According to vdW-DF3-opt2, antifluorite PbMg2 has a C33 of 62.8 GPa, a C44 of 27.6 GPa and a C66 of 27.6 GPa. When it is measured, the C44 is 30.9 GPa.
According to optB88-vdW, CdCl2-type NiI2 (R-3m, #166) has a spin moment per Ni atom of 1.22 Bohr magnetons. When it is measured, the ordered moment is 1.6 μB (for Ni, 4.2 K, neutron diffraction).
According to PBEsol, at 300 K with vibrations, on the crystal relaxed again in that, pyrope garnet Al2Mg3Si3O12 has a V/N of 10 Å³/atom. Experiment gives it a volume of 9.36 Å³/atom (30 K, diffraction).
According to G0W0 from HSE06, orthorhombic GaLiSe2 (r²SCAN-relaxed geometry) has a computed direct gap Eg^dir of 3.96 eV. When it is measured, the band gap is 3.57 eV.